Calculated properties

- MnCo2 (P-3m1), at 5 GPa: DFT (LDA) a-axis lattice constant 2.381 Å, c lattice constant 5.853 Å, theoretical density 9.983 g cm⁻³, average nearest-neighbour interatomic distance 2.369 Å, minimum first-shell distance around Mn 2.369 Å, maximum first-shell bond length around manganese 2.381 Å
- silicon dioxide (SiO2) (I41/amd, no. 141), at 8 GPa: DFT-r2SCAN (remark: doubtful: it includes the strain energy of another functional's geometry) H − H(Ibam) -374.3 meV atom⁻¹
- Cd3SeTe2 (Imm2), +1.5% biaxial strain in the (010) plane: r²SCAN+rVV10 hole effective mass (harmonic mean over directions) 0.216 m0, E_strain 2.827 meV atom⁻¹, mean in-plane stress σ_∥ (positive = tensile) 1.046 GPa
- B1 lithium chloride, +1.6% biaxial strain in the (110) plane: DFT-PBEsol (remark: doubtful) hole effective mass (harmonic mean over directions) 1.105 m0
- PbBi (P-6m2, no. 187): PET-MAD-S 1.6 (machine-learned potential) volume per atom 32 A^3/atom
- NiAg (P-6m2, no. 187): EAM (force field) bulk modulus 126 GPa
- thallium nickelate (TlNiO3) (Pnma, no. 62): DFT-r2SCAN calculated lowest unoccupied minus highest occupied band energy on the Brillouin-zone sampling grid (can exceed the band gap, 0 if smaller than 0.1 eV) 0.00 eV
- Mn3Fe3Ga2 (Amm2, no. 38), +1.5% biaxial strain in the (010) plane: SevenNet-0 (machine-learned potential) volume per atom 12 A^3/atom
- ordered Cd0.5Zn0.5S0.5Se0.5 (P-6m2, no. 187): HSE03 calculated minimum vertical band gap 1.971 eV; vs experimental value: Cd0.5Zn0.5S0.5Se0.5 (wurtzite, P63mc): band gap = 2.45 eV (film, 300 K, optical transmission)
- ScHS2 (Cmc21, no. 36): DFT (LDA) calculated VBM–CBM gap 0.9 eV
- BeGeS3 (R3m, no. 160), -0.8% biaxial strain in the (0001) plane: PET-MAD-S 1.6+D3(BJ) (machine-learned potential) volume per atom 19 A^3/atom
- ordered Hf0.5Ti0.5WO5 (Pmm2, no. 25): PET-OMat-S (machine-learned potential) (remark: without LO-TO splitting) highest phonon wavenumber at q = 0 (without LO–TO splitting) 940 cm-1
- ordered Mg0.75Cd0.25O (Pm-3m, no. 221): DFT-PBEsol effective mass of electrons 0.25 m0
- ZnSe (P63/mmc): DFT (LDA) volume per atom 18 A^3/atom; vs experimental value: ZnSe (F-43m): volume = 22.76 Å³/atom (diffraction)
- TaIrAl2 (I-4m2, no. 119), on the lattice of TaNiAl2: DFT-PBEsol average nearest-neighbour interatomic distance 2.668 Å, mean distance between the iridium site and the 12 closest atoms 2.731 Å
- Sn5Si6 (C2/c): TPSS calculated VBM–CBM gap 0.0 eV
- vacancy-ordered double perovskite Cs2SnCl6 (Fm-3m), +2.4% uniaxial strain along [001], other dimensions held: DFT (LDA) (remark: doubtful) hole effective mass (harmonic mean over directions) 1.346 m0
- Cr3Mn3Ir2 (P-6m2, no. 187): SevenNet-l3i5 (machine-learned potential) isotropic shear modulus μ (Hill approximation) 38.72 GPa, Hill Young's modulus E_H 110.5 GPa, C11 282.9 GPa, C12 248.1 GPa, C13 199.0 GPa, C33 426.9 GPa
- GeSi2O6 (C2, no. 5): rigid-ion Morse (force field) volume per atom 14 A^3/atom
- ordered W0.75Mo0.25S2 (P-6m2, no. 187), +4.5% biaxial strain in the (0001) plane: revPBE calculated minimum vertical band gap 1.065 eV; vs experimental value: W0.75Mo0.25S2 (alloy, P63/mmc): optical gap = 1.9 eV (1 layer, reflectance contrast at room temperature)
- titanium orthosilicate (TiSiO4) (C2, no. 5), +4.5% uniaxial strain along [001]: DFT-r2SCAN E_strain 4.934 meV atom⁻¹, uniaxial stress σ (positive in tension) 2.758 GPa
- ordered Zr0.5Ti0.5O2 (I-4m2, no. 119), +0.8% biaxial strain in the (001) plane: DFT-PBEsol calculated VBM–CBM gap 2.1 eV; vs experimental value: unstrained Zr0.5Ti0.5O2 (alloy, Pbcn): band gap = 3.65 eV (diffuse reflectance at room temperature)
- cubic trisilicon tetranitride: CHGNet 0.3.0 (machine-learned potential) total energy with respect to the I-43d structure 73.13 meV atom⁻¹
- MgZnSi2O6 (R3): DFT-PBEsol isotropic shear modulus μ (Hill approximation) 101.0 GPa, Hill Young's modulus E_H 259.2 GPa, C11 431.9 GPa, C12 152.6 GPa, C13 83.31 GPa
- nickel disilicide (NiSi2) (Fm-3m, no. 225), -1% biaxial strain in the (111) plane: DFT-PBE volume per atom 13 A^3/atom; vs experimental value: unstrained NiSi2 (Fm-3m): volume = 13.17 Å³/atom (diffraction)
- PtTe (Fm-3m, no. 225): DFT-PBEsol (remark: doubtful: it includes the strain energy of another functional's geometry) E_form -0.1 eV atom⁻¹
- HfMoN2 (P-3m1, no. 164), +1% biaxial strain in the (0001) plane: DFT-PBEsol (remark: doubtful) density of electronic states g(E) within roughly 0.2 eV on either side of the Fermi level 0.279 states/eV per atom
- CaMg2PBi (P3m1, no. 156), +3.6% biaxial strain in the (11-20) plane: DFT-PBE (remark: doubtful: the gap is so narrow that the bands may be inverted) effective mass of electrons 0.11 m0
- rock-salt vanadium(II) oxide (Fm-3m, no. 225), +3% biaxial strain in the (110) plane: HSE03 magnetic moment 0.0 Bohr magnetons per atom
- Cs4SnPb3Br12 (Im-3m, no. 229): DFT-r2SCAN E_form -1.6 eV atom⁻¹
- Pt2SSe3 (P3m1): rev-vdW-DF2 volume per atom 21 A^3/atom
- BaSrTi2O6 (R3m), +1% biaxial strain in the (0001) plane: PET-OMat-S+D3(BJ) (machine-learned potential) volume per atom 13 A^3/atom